First-principles data

## PbTa2O7 [C2/c]
r²SCAN results
cell volume per atom: 12.7 A^3/atom

## HgZnAs2P2 [P21/c]
r²SCAN results
cell volume per atom: 23.2 A^3/atom

## anorpiment (diarsenic trisulfide) [P-1]
r2SCAN+rVV10 results
cell volume per atom: 24.7 A^3/atom
experiment: volume 24.42 Å³/atom (diffraction)

## LiBaScS3 [Cmcm]
r²SCAN results
cell volume per atom: 21.8 A^3/atom

## W(NH3)O3 [Pc]
r2SCAN+rVV10 results
cell volume per atom: 9.4 A^3/atom

## Ni13Pd4PtIn6N4 [Pmm2]
r²SCAN results
cell volume per atom: 12.6 A^3/atom

## MgSb2S4 [C2/m]
r²SCAN results
cell volume per atom: 26.8 A^3/atom

## Nb4V3C6 [R3]
r²SCAN results
cell volume per atom: 11.2 A^3/atom

## tetragonal CaTiO3 [I4/mcm]
r2SCAN+rVV10 results
cell volume per atom: 11.1 A^3/atom
experiment: volume 11.76 Å³/atom (298 K, diffraction)

## KBa2NbO4(O2) [Pnma]
r²SCAN results
cell volume per atom: 19.1 A^3/atom

## Ta4Ni2Pt3 [Imm2]
r²SCAN results
cell volume per atom: 15.2 A^3/atom

## NiHf(BO3)2 [P2/c]
r2SCAN+U results
cell volume per atom: 9.7 A^3/atom

## Bi4Si3S12 [I-43d]
r2SCAN+rVV10 results
cell volume per atom: 24.5 A^3/atom

## PbO2 (plumbic oxide) [P2/m]
r²SCAN results
cell volume per atom: 15.9 A^3/atom
experiment: PbO2 (P42/mnm): volume 13.88 Å³/atom (diffraction)

## Mg2P2Se6 [R-3]
HSE06 results
cell volume per atom: 26.9 A^3/atom
experiment: volume 23.91 Å³/atom (diffraction)

## Mg29O28 [P4/mmm]
r²SCAN results
cell volume per atom: 10.6 A^3/atom